In experiments on Cu2CdSnS4 (I-42m), the band gap is 1.41 eV and the band gap is 1.38 eV (tetragonal).
Task: estimate the HSE06 hybrid DFT result for stannite-type Cu2CdSnS4.
Answer: calculated direct gap Eg^dir 1.07 eV and calculated Eg (with SOC) 1.06 eV

Q: What does HSE06 hybrid DFT give for Tb2PdO4 (Cmce) (remark: 4f levels left out)?
A: The calculated direct gap Eg^dir is 1.97 eV and the calculated Eg (with SOC) is 1.86 eV.

Q: What does HSE06 hybrid DFT give for DyWB4 (Pbam) (remark: 4f levels left out)?
A: The calculated direct gap Eg^dir is 0.53 eV.

Q: What does HSE06 hybrid DFT give for BaV2O6 (C222)?
A: The calculated direct gap Eg^dir is 4.57 eV, the ρ_calc is 3.89 g cm⁻³ and the energy relative to the most stable decomposition products is -13 meV/atom.

Task: estimate the HSE06 hybrid DFT result for Rb5As2Br2 (Cmce).
Answer: calculated direct gap Eg^dir 0.70 eV

Q: What does HSE06 hybrid DFT give for BaIn2Te2S2 (Cccm)?
A: The calculated direct gap Eg^dir is 2.73 eV and the calculated Eg (with SOC) is 2.39 eV.

Task: estimate the HSE06 hybrid DFT result for P4S4 (P21/c).
Answer: calculated direct gap Eg^dir 2.85 eV

Task: estimate the HSE06 hybrid DFT result for BaBi2O4 (C2/m).
Answer: calculated direct gap Eg^dir 4.05 eV, ρ_calc 6.49 g cm⁻³ and energy relative to the most stable decomposition products -35 meV/atom

Q: What does HSE06 hybrid DFT give for CdZnTeSe (R3m)?
A: The calculated direct gap Eg^dir is 1.65 eV and the calculated Eg (with SOC) is 1.38 eV.

Task: estimate the HSE06 hybrid DFT result for Gd2WO6 (C2/c).
Answer: calculated direct gap Eg^dir 4.21 eV

Q: What does HSE06 hybrid DFT give for MgBe2Te3 (Cmc21)?
A: The calculated direct gap Eg^dir is 3.36 eV and the calculated Eg (with SOC) is 2.86 eV.

Task: estimate the HSE06 hybrid DFT result for Na2ZnO2 (P21/c).
Answer: calculated direct gap Eg^dir 3.14 eV

Experiment gives Ga2Te5 (I4/m) a smallest direct gap of 1.36 eV (film, optical absorption corrected for scattering).
Task: estimate the HSE06 hybrid DFT result for Ga2Te5 (C2/m).
Answer: calculated direct gap Eg^dir 1.23 eV and calculated Eg (with SOC) 0.80 eV

Task: estimate the HSE06 hybrid DFT result for Li8NbO6 (P-1).
Answer: calculated direct gap Eg^dir 2.02 eV

In the lab, Sr2InTaO6 (P21/c) shows a band gap of 3.84 eV (powder, diffuse reflectance).
Task: estimate the HSE06 hybrid DFT result for Sr2InTaO6 (P21/c).
Answer: calculated direct gap Eg^dir 6.01 eV, calculated Eg (with SOC) 5.86 eV, ρ_calc 7.04 g cm⁻³ and energy relative to the most stable decomposition products -40 meV/atom

Q: What does HSE06 hybrid DFT give for Th(SeO3)2 (P21/c)?
A: The calculated direct gap Eg^dir is 5.67 eV.